DFT results

With PET-OMat-S (machine-learned potential), we obtain for orthorhombic MgCd₂Zn₂S₅ (space group Imm2, No. 44) a cell volume per atom of 23 A^3/atom.
Calculations on cubic Nb₂TaMo (space group Fm-3m, No. 225) with optB88-vdW yield a cell volume per atom of 18 A^3/atom.
Calculations on triclinic MgCdGe₂P₃As (space group P1, No. 1) with GGA-PBEsol yield a cell volume per atom of 23 A^3/atom.
With DFT-LDA, we obtain for 2H-SnS₂ a cell volume per atom of 22 A^3/atom.
With SG4, we obtain for CdHg2MgTe4 (space group I-4) a cell volume per atom of 34 A^3/atom.
Calculations on tetragonal ZrWCoSi₂ (space group I-4m2, No. 119) with GGA-PBEsol yield a cell volume per atom of 15 A^3/atom.
With r2SCAN+D3(BJ), we obtain for tetragonal ZnHfN₂ (space group I-42d, No. 122) (+1.6% biaxial strain in the (001) plane) a cell volume per atom of 13 A^3/atom.
Calculations on trigonal ZrTiSnS₆ (space group P3m1, No. 156) (+1% uniaxial strain along [11-20]) with r2SCAN+D3(BJ) yield a cell volume per atom of 22 A^3/atom.
Calculations on WP2 (space group Cmc21) with HISS yield a cell volume per atom of 14 A^3/atom. Experimentally, it has a volume of 14.64 Å³/atom (diffraction).
With r²SCAN, we obtain for trigonal HgMgSe₂ (space group P3m1, No. 156) a cell volume per atom of 28 A^3/atom.
Calculations on monoclinic Zr₂N₂Se (space group C2/m, No. 12) with GGA-PBEsol yield a cell volume per atom of 15 A^3/atom.
Calculations on chalcopyrite MgSiAs₂ (space group I-42d, No. 122) with TPSS yield a cell volume per atom of 24 A^3/atom.
With HSE, we obtain for orthorhombic Ta₄Nb₄CoRu (space group Cmmm, No. 65) a cell volume per atom of 17 A^3/atom.
Calculations on tetragonal SrMgAgSn₂ (space group I-4m2, No. 119) (+3% uniaxial strain along [001]) with OFR2 yield a cell volume per atom of 26 A^3/atom.
Calculations on gamma-MoC (space group P-6m2) with DFT-LDA yield a cell volume per atom of 10 A^3/atom.
Calculations on Zr3SeS5 (space group R3) (-1% biaxial strain in the (0001) plane) with PET-OMAD-S+D3(BJ) (machine-learned potential) yield a cell volume per atom of 21 A^3/atom.